Calculated properties

LiLa$_{2}$RuO$_{6}$ (space group #12) / HSEsol (remark: not the ground state) / volume: 11.7 Å³/atom; vs observed: LiLa2RuO6 (P21/c): volume = 12.20 Å³/atom (diffraction)
ordered Mg$_{0.2}$Hg$_{0.8}$Se$_{0.2}$Te$_{0.8}$ (space group #44), P = 1 GPa / LC-ωPBE / volume: 31.2 Å³/atom
Ta$_{2}$V$_{3}$C$_{2}$N$_{3}$ (space group #187) / hybrid DFT (HSE06) / volume: 9.6 Å³/atom
InSn (space group #12) / DFT (PBEsol) / volume: 26.1 Å³/atom
TaVGa$_{2}$ (space group #38), under biaxial strain of -0.8% in the (001) plane / rev-vdW-DF2 / volume: 15.4 Å³/atom
Y$_{2}$ZnAl (space group #71) / DFT (r2SCAN) / volume: 23.1 Å³/atom
chalcopyrite zinc silicon diphosphide (space group #122), under biaxial strain of +1% in the (100) plane / DFT (PBEsol) / volume: 18.9 Å³/atom
BaSr3Ag4Sb4 (space group C2/m) / DFT (PBEsol) / volume: 28.2 Å³/atom
CSi$_{5}$ (space group #10) / DFT (PBEsol) / volume: 16.3 Å³/atom
CaLuZn (space group #107) / DFT (r2SCAN) / volume: 26.7 Å³/atom
ordered Ga$_{0.2}$Al$_{0.8}$P (space group #82), under biaxial strain of -1.6% in the (001) plane / BEEF-vdW / volume: 20.5 Å³/atom
CdNSe3 (space group R-3) / rVV10 / volume: 22.0 Å³/atom
NbZrCN (space group R3m) / hybrid DFT (HSE06) / volume: 11.5 Å³/atom
hexagonal chromium disilicide / DFT (PBEsol) / volume: 11.6 Å³/atom; vs observed: volume = 12.02 Å³/atom (diffraction)
ZrVAg (space group #129), P = 5 GPa / DFT (PBEsol) / volume: 16.6 Å³/atom
CoMg (space group #221) / LAK / volume: 16.3 Å³/atom; vs observed: CoMg (Fd-3m): volume = 15.57 Å³/atom (diffraction)
CoNiGa$_{2}$ (space group #123) / DFT (r2SCAN) / volume: 11.9 Å³/atom
WS$_{3}$ (tungsten(VI) sulfide) (space group #191) / hybrid DFT (HSE06) / volume: 27.3 Å³/atom
InGa$_{5}$P$_{3}$Sb$_{3}$ (space group #156) / DFT (PBEsol) / volume: 25.1 Å³/atom
AgAlTe2 (space group P-4m2) / DFT (PBEsol) / volume: 30.0 Å³/atom; vs observed: AgAlTe2 (I-42d): volume = 29.31 Å³/atom (diffraction)
Li$_{2}$PbO$_{3}$ (lithium metaplumbate) (space group #15) / PET-OMAD-S (machine-learned potential) / volume: 12.7 Å³/atom
Nb$_{3}$V$_{2}$Zn (space group #65) / hybrid DFT (HSE06) (remark: doubtful: it relaxed to a cell whose proportions differ from the given one's by over 8%) / volume: 15.9 Å³/atom
Ag$_{2}$HgSnS$_{3}$Se (space group #8) / DFT-LDA / volume: 24.0 Å³/atom
Zr3HfAl8 (space group P3m1) / r²SCAN+SOC / volume: 17.4 Å³/atom
PtAsO$_{2}$F$_{6}$ (space group #65) / rVV10 / volume: 13.5 Å³/atom
Cd$_{3}$Te$_{2}$Se (space group #36) / TM / volume: 32.3 Å³/atom
ordered In$_{0.25}$Al$_{0.75}$Sb (space group #8) / GAM / volume: 32.6 Å³/atom
TiN (titanium(III) nitride) (space group #189) / WC / volume: 10.4 Å³/atom; vs observed: TiN (Fm-3m): volume = 9.51 Å³/atom (diffraction)
VPd2Cu (space group I4/mmm) / DFT (r2SCAN) / volume: 13.8 Å³/atom
WRhCu$_{2}$ (space group #123) / DFT (PBEsol) / volume: 13.1 Å³/atom
CrAu$_{4}$ (space group #12) / MS-PBEl / volume: 16.6 Å³/atom
Ba$_{2}$CaAl$_{2}$As$_{4}$ (space group #12) / DFT (PBEsol) / volume: 26.1 Å³/atom